{"compound": "rhombohedral ordered Ge0.625Si0.375", "space_group": "R3m", "system": "+1.5% uniaxial strain along [0001]", "method": "GGA-PBEsol", "volume [Å³ per atom]": 22}
{"compound": "zincblende ZnTe", "method": "PBE+D3(BJ)", "volume [Å³ per atom]": 28, "experimental value": "volume = 28.08 Å³/atom (diffraction)"}
{"compound": "hexagonal Al3ScC3", "space_group": "P6_3/mmc", "system": "+0.75% biaxial strain in the (0001) plane", "method": "r²SCAN", "calculated band gap [eV]": 0.2}
{"compound": "monoclinic ordered Ge0.5Si0.5O2", "space_group": "Cc", "system": "+0.8% biaxial strain in the (001) plane", "method": "revPBE", "volume [Å³ per atom]": 16}
{"compound": "hexagonal ZnW6SiSe6", "space_group": "P-6", "method": "PET-OMAD-S (machine-learned potential)", "volume [Å³ per atom]": 18}
{"compound": "trigonal AlGa2As3", "space_group": "P3m1", "system": "+3% biaxial strain in the (0001) plane, other dimensions held", "method": "PET-OMAD-S+D3(BJ) (machine-learned potential)", "remark": "without LO-TO splitting", "highest zone-center phonon frequency [cm⁻¹]": 353}
{"compound": "tetragonal ordered Ge0.25Si0.75", "space_group": "P-4m2", "system": "-3% biaxial strain in the (001) plane", "method": "GGA-PBE", "lowest optical phonon at the zone centre (negative if imaginary) [cm⁻¹]": 117.0}
{"compound": "trigonal Nb2TiN3", "space_group": "P-3m1", "method": "GGA-PBE", "lattice constant a [Å]": 3.060, "lattice constant c [Å]": 7.661, "density [g/cm³]": 7.370, "mean distance to the nearest neighbour [Å]": 2.168}
{"compound": "Ti2HfCN2", "space_group": "I4/mmm", "method": "GGA-PBE", "volume [Å³ per atom]": 11}
{"compound": "tetragonal BaNa2NBr", "space_group": "P4/mmm", "method": "PET-OMat-S (machine-learned potential)", "elastic constant C44 [GPa]": 17.94}
{"compound": "orthorhombic V2TiWSi4", "space_group": "Pmm2", "system": "-2.25% biaxial strain in the (100) plane, other dimensions held", "method": "GGA-PBEsol", "remark": "doubtful", "energy relative to the unstrained cell [meV/atom]": 18.95}
{"compound": "trigonal EuGeP2", "space_group": "P3m1", "method": "PET-OMat-S (machine-learned potential)", "elastic constant C11 [GPa]": 40.92, "elastic constant C12 [GPa]": 23.49, "elastic constant C13 [GPa]": 30.91, "elastic constant C33 [GPa]": 96.29, "elastic constant C44 [GPa]": -11.54}
{"compound": "tetragonal Al2YLaO6", "space_group": "I-42m", "method": "SevenNet-0+D3(BJ) (machine-learned potential)", "remark": "without LO-TO splitting", "highest zone-center phonon frequency [cm⁻¹]": 758}
{"compound": "MoNb2CN2", "space_group": "P3m1", "method": "PET-OMAD-S (machine-learned potential)", "shear modulus (Hill average) [GPa]": 63.03, "Young's modulus (Hill average) [GPa]": 175.8, "elastic constant C11 [GPa]": 414.0, "elastic constant C12 [GPa]": 192.6, "elastic constant C13 [GPa]": 229.9, "elastic constant C33 [GPa]": 359.3}
{"compound": "monoclinic NiSbTe4", "space_group": "P2/m", "system": "-1.6% biaxial strain in the (010) plane", "method": "LDA (VWN)", "calculated band gap [eV]": 0.0}
{"compound": "hexagonal MoN", "space_group": "P-6m2", "system": "on the lattice of TaN", "method": "revTPSS", "density of states within about 0.2 eV of the Fermi level [states/eV per atom]": 0.588, "mean Fermi velocity [10⁵ m/s]": 5.915}